Computed values

YIn4N5 [I4/m] by GGA-PBEsol → CBM effective mass 0.11 m0
cubic double perovskite strontium magnesium tungstate, at p = 2 GPa by LDA (remark: doubtful) → CBM effective mass 1.05 m0
corundum-type gallium oxide, biaxial ε_∥ = -3%, (0001) plane by GGA-PBEsol → CBM effective mass 0.25 m0 [measured: Ga2O3 (alpha (corundum, rhombohedral), R-3c): electron mass = 0.316 m_e (film, along c, infrared ellipsometry)]
CsYHgSe3 [Cmcm], +2% equibiaxial strain in (001), other strain components zero by r²SCAN → CBM effective mass 0.27 m0
InScO3 [R-3c] by GGA-PBEsol → CBM effective mass 0.34 m0
HgBe3S3Se [P3m1] by GGA-PBEsol → CBM effective mass 0.29 m0
Al2B3N5 [R3m], +3% uniaxial strain along [0001] by GGA-PBEsol → CBM effective mass 0.46 m0
W2MoS3Se3, sheet, +3% biaxial strain in its plane by GGA-PBE → CBM effective mass 0.36 m0
ZrPtS4 [P2/c], at p = 2 GPa by PBE+D3(BJ) → CBM effective mass 1.04 m0
ferroelectric sodium nitrite by PBEsol+D3 → CBM effective mass 2.83 m0
ordered Mg0.25Zn0.75Se0.5Te0.5 [P3m1], biaxial ε_∥ = +2.4%, (0001) plane by AM05 → CBM effective mass 0.14 m0
3C-silicon carbide [F-43m] by LDA → CBM effective mass 0.29 m0 [measured: electron mass = 0.31 m_e (zincblende)]